Task: estimate the PBE result for chalcopyrite MgSiP2.
Answer: cell length a 5.746 angstrom, lattice constant c 10.25 angstrom, volumetric mass density 2.244 g/cm^3 and mean nearest-neighbor separation 2.338 angstrom
When MgSiP2 (I-42d) is measured, a = 5.721, c = 10.095 Å (diffraction) and the density is 2.29 g/cm³ (chalcopyrite, from lattice constants).

Task: estimate the PBE result for Au3PdSn4 [P2/m, #10] (-1% [100] uniaxial strain).
Answer: cell length a 5.642 angstrom, unit cell dimension b 4.328 angstrom, lattice constant c 7.502 angstrom, volumetric mass density 10.63 g/cm^3, mean nearest-neighbor separation 2.811 angstrom and distance from gold to the closest atom in its first coordination shell 2.821 angstrom

Q: What does PBE give for an ultrathin sheet of Bi2Te3?
A: The cell length a is 4.428 angstrom, the mean nearest-neighbor separation is 3.123 angstrom, the thickness excluding van der Waals radii is 7.573 angstrom, the distance from bismuth to the closest atom in its first coordination shell is 3.083 angstrom and the distance from Bi to its farthest first-shell neighbor is 3.286 angstrom.

Task: estimate the PBEsol result for GaAlNSb [Pmm2].
Answer: cell length a 3.136 angstrom, unit cell dimension b 4.033 angstrom, lattice constant c 5.820 angstrom, volumetric mass density 5.243 g/cm^3 and mean nearest-neighbor separation 2.133 angstrom

Task: estimate the PBE result for CeRhIn5 [P4/mmm, #123].
Answer: cell length a 4.713 angstrom, lattice constant c 7.574 angstrom, volumetric mass density 8.067 g/cm^3, mean nearest-neighbor separation 2.932 angstrom, distance from indium to the closest atom in its first coordination shell 2.788 angstrom and distance from In to its farthest first-shell neighbor 3.332 angstrom
In the lab, it shows a = 4.652, c = 7.544 Å (single crystal, single-crystal X-ray diffraction).

Q: What does PBE+U give for Sr2FeTl2O6 [I4/mmm, #139]?
A: The cell length a is 3.883 angstrom and the lattice constant c is 22.08 angstrom.

Task: estimate the PBEsol result for InAlPSb [P3m1, #156] ((11-20)-plane biaxial strain: +1.5%).
Answer: cell length a 4.285 angstrom, lattice constant c 7.072 angstrom, volumetric mass density 4.404 g/cm^3, mean nearest-neighbor separation 2.507 angstrom, distance from antimony to the closest atom in its first coordination shell 2.647 angstrom and distance from Sb to its farthest first-shell neighbor 2.847 angstrom

Q: What does PBEsol give for MgMnTe2 [Cm, #8] (+0.75% [001] uniaxial strain)?
A: The cell length a is 7.645 angstrom, the unit cell dimension b is 4.483 angstrom, the lattice constant c is 7.342 angstrom, the volumetric mass density is 4.414 g/cm^3, the mean nearest-neighbor separation is 2.701 angstrom and the distance from tellurium to the closest atom in its first coordination shell is 2.678 angstrom.

Task: estimate the PBE result for LiNiGa4 [I4/mcm, #140].
Answer: cell length a 6.015 angstrom and lattice constant c 10.36 angstrom

Task: estimate the PBEsol result for anti-NiAs-type NbN ((0001)-plane biaxial strain: -1%).
Answer: cell length a 2.928 angstrom, lattice constant c 5.534 angstrom, volumetric mass density 8.641 g/cm^3, mean nearest-neighbor separation 2.185 angstrom, distance from niobium to the closest atom in its first coordination shell 2.185 angstrom and distance from Nb to its farthest first-shell neighbor 2.185 angstrom
When unstrained NbN (phase not stated) is measured, the density is 8 g/cm³. When unstrained NbN (δ', anti-NiAs type, P63/mmc) is measured, a = 2.968, c = 5.535 Å (nominal formula, NbNx).

Task: estimate the PBEsol result for NiCuIn [P3m1] (at 10 GPa).
Answer: cell length a 4.187 angstrom, lattice constant c 10.34 angstrom, volumetric mass density 10.03 g/cm^3, mean nearest-neighbor separation 2.512 angstrom, distance from copper to the closest atom in its first coordination shell 2.532 angstrom and distance from Cu to its farthest first-shell neighbor 3.009 angstrom

Q: What does PBEsol give for 4H-SrMnO3 [P63/mmc, #194] (+0.8% [1-100] uniaxial strain) (remark: not the ground state)?
A: The cell length a is 5.452 angstrom, the lattice constant c is 9.046 angstrom, the volumetric mass density is 5.464 g/cm^3, the mean nearest-neighbor separation is 2.048 angstrom, the distance from strontium to the closest atom in its first coordination shell is 2.705 angstrom and the distance from Sr to its farthest first-shell neighbor is 2.841 angstrom.
Measurements on unstrained SrMnO3 (4H, P63/mmc) find a = 5.443, c = 9.07 Å.

Task: estimate the PBE result for Ta2O5 [Cmmm, #65] ((001)-plane biaxial strain: +2.25%).
Answer: cell length a 3.958 angstrom, unit cell dimension b 13.44 angstrom, lattice constant c 3.882 angstrom, volumetric mass density 7.105 g/cm^3, mean nearest-neighbor separation 1.974 angstrom and distance from oxygen to the closest atom in its first coordination shell 1.941 angstrom
Measurements on unstrained Ta2O5 (orthorhombic) find a density of 8.27 g/cm³.

Q: What does PBEsol give for 8H-ZnS [P63mc] (at 4 GPa)?
A: The cell length a is 3.730 angstrom, the lattice constant c is 24.40 angstrom, the volumetric mass density is 4.402 g/cm^3, the mean nearest-neighbor separation is 2.285 angstrom, the distance from sulfur to the closest atom in its first coordination shell is 2.284 angstrom and the distance from S to its farthest first-shell neighbor is 2.289 angstrom.
Experimentally, ZnS (8H, P63mc) at ambient pressure has a = 3.82, c = 24.96 Å. Experimentally, ZnS (phase not stated) at ambient pressure has a density of 4.09 g/cm³ (300 K).

Q: What does PBE give for MnFeCoPd [Amm2, #38] ((001)-plane biaxial strain: -3%)?
A: The cell length a is 4.054 angstrom, the unit cell dimension b is 5.811 angstrom, the lattice constant c is 8.674 angstrom, the volumetric mass density is 8.975 g/cm^3, the mean nearest-neighbor separation is 2.461 angstrom and the distance from manganese to the closest atom in its first coordination shell is 2.453 angstrom.

Task: estimate the PBEsol result for ZrSi3C4 [Pm, #6] (3 GPa).
Answer: cell length a 5.494 angstrom, unit cell dimension b 2.762 angstrom, lattice constant c 7.044 angstrom, volumetric mass density 3.738 g/cm^3, mean nearest-neighbor separation 1.786 angstrom and ⟨dNN⟩ (Zr site, 4-fold coordination) 2.298 angstrom

Q: What does PBE give for InGaAsSb [P3m1] (-3.6% biaxial strain in the (0001) plane)?
A: The cell length a is 4.214 angstrom, the lattice constant c is 7.403 angstrom, the volumetric mass density is 5.561 g/cm^3, the mean nearest-neighbor separation is 2.614 angstrom, the distance from arsenic to the closest atom in its first coordination shell is 2.549 angstrom and the distance from As to its farthest first-shell neighbor is 2.666 angstrom.

Task: estimate the rev-vdW-DF2 result for SnGeBi2Te5 [R3m] (-1.5% biaxial strain in the (0001) plane).
Answer: cell length a 4.287 angstrom, lattice constant c 55.18 angstrom, volumetric mass density 7.077 g/cm^3, mean nearest-neighbor separation 3.015 angstrom, distance from germanium to the closest atom in its first coordination shell 2.858 angstrom and distance from Ge to its farthest first-shell neighbor 3.235 angstrom

Q: What does PBEsol give for Ti2TaNbRu4 [P4/mmm, #123]?
A: The cell length a is 3.061 angstrom, the lattice constant c is 12.62 angstrom, the volumetric mass density is 10.87 g/cm^3, the mean nearest-neighbor separation is 2.650 angstrom, the distance from titanium to the closest atom in its first coordination shell is 2.609 angstrom and the distance from Ti to its farthest first-shell neighbor is 2.659 angstrom.

Q: What does PBE+D3(BJ) give for Se [P3121, #152]?
A: The cell length a is 4.040 angstrom, the lattice constant c is 5.135 angstrom, the volumetric mass density is 5.420 g/cm^3, the mean nearest-neighbor separation is 2.445 angstrom, the distance from selenium to the closest atom in its first coordination shell is 2.445 angstrom and the distance from Se to its farthest first-shell neighbor is 2.445 angstrom.
In the lab, Se (P3121) shows a = 4.364, c = 4.959 Å (trigonal (A8)) and a density of 4.79 g/cm³ (α, blue, hexagonal, 293 K).

Q: What does PBE give for Si8C7Ge [Pm, #6] (+2.25% [001] uniaxial strain)?
A: The cell length a is 7.612 angstrom, the unit cell dimension b is 3.142 angstrom, the lattice constant c is 7.841 angstrom, the volumetric mass density is 3.382 g/cm^3, the mean nearest-neighbor separation is 1.929 angstrom and the distance from carbon to the closest atom in its first coordination shell is 1.875 angstrom.

Q: What does PBEsol give for cubic Laves phase LaAl2 [Fd-3m, #227] (1.5 GPa)?
A: The cell length a is 8.008 angstrom, the volumetric mass density is 4.989 g/cm^3, the mean nearest-neighbor separation is 2.994 angstrom, the distance from lanthanum to the closest atom in its first coordination shell is 3.320 angstrom, the distance from La to its farthest first-shell neighbor is 3.468 angstrom and the ΔV/V0 is -1.995 %.
Experiment gives LaAl2 (C15 (Cu2Mg type), Fd-3m) at ambient pressure a = 8.18 Å (diffraction). Experiment gives LaAl2 (Fd-3m) at ambient pressure a density of 4.74 g/cm³ (X-ray density).

Task: estimate the PBE result for Co2Ni3CuAl6 [Cm] (-3% uniaxial strain along [001]).
Answer: cell length a 12.02 angstrom, unit cell dimension b 4.151 angstrom, lattice constant c 6.862 angstrom, volumetric mass density 5.997 g/cm^3, mean nearest-neighbor separation 2.441 angstrom and distance from copper to the closest atom in its first coordination shell 2.460 angstrom

Task: estimate the PBEsol result for Ni5Cu3In4 [P3m1, #156].
Answer: cell length a 4.240 angstrom, lattice constant c 10.57 angstrom, volumetric mass density 9.520 g/cm^3, mean nearest-neighbor separation 2.565 angstrom, distance from nickel to the closest atom in its first coordination shell 2.547 angstrom and distance from Ni to its farthest first-shell neighbor 3.054 angstrom

Task: estimate the PBEsol result for BaLaFe2O6 [Fm-3m, #225] (nonmagnetic calculation).
Answer: cell length a 7.636 angstrom, volumetric mass density 7.220 g/cm^3 and mean nearest-neighbor separation 2.067 angstrom

Q: What does PBEsol give for CoGe2 [Cmce]?
A: The cell length a is 10.77 angstrom, the unit cell dimension b is 5.587 angstrom, the lattice constant c is 5.589 angstrom, the volumetric mass density is 8.067 g/cm^3, the mean nearest-neighbor separation is 2.441 angstrom and the distance from cobalt to the closest atom in its first coordination shell is 2.437 angstrom.
Experiment gives CoGe2 (face-centered orthorhombic) a density of 7.5 g/cm³.

Q: What does PBEsol give for YInGa4Al2N8 [Pm] (-2.4% uniaxial strain along [100])?
A: The cell length a is 5.563 angstrom, the unit cell dimension b is 3.291 angstrom, the lattice constant c is 10.69 angstrom, the volumetric mass density is 5.502 g/cm^3, the mean nearest-neighbor separation is 1.938 angstrom and the distance from yttrium to the closest atom in its first coordination shell is 2.116 angstrom.

Task: estimate the PBE+U result for Rb2VMo3O12 [C2].
Answer: cell length a 12.09 angstrom, unit cell dimension b 7.593 angstrom, lattice constant c 7.168 angstrom and β (conventional cell) 122.3 deg

Task: estimate the LDA result for AlB3P4 [P-43m, #215] (+4.5% [111] uniaxial strain).
Answer: cell length a 4.803 angstrom, volumetric mass density 2.751 g/cm^3, mean nearest-neighbor separation 2.040 angstrom, distance from aluminum to the closest atom in its first coordination shell 2.227 angstrom, distance from Al to its farthest first-shell neighbor 2.261 angstrom and average transverse strain -0.679 %

Task: estimate the PBEsol result for ZrSiC2 [P3m1, #156].
Answer: cell length a 3.314 angstrom, lattice constant c 11.04 angstrom, volumetric mass density 4.532 g/cm^3, mean nearest-neighbor separation 1.978 angstrom, distance from zirconium to the closest atom in its first coordination shell 2.098 angstrom and distance from Zr to its farthest first-shell neighbor 2.250 angstrom

Task: estimate the PBE result for ErV2SiC [Cmcm, #63].
Answer: cell length a 3.613 angstrom, unit cell dimension b 11.15 angstrom and lattice constant c 7.430 angstrom

Q: What does PBE+U give for LiVC2O6 [R-3, #148]?
A: The cell length a is 4.690 angstrom and the lattice constant c is 15.28 angstrom.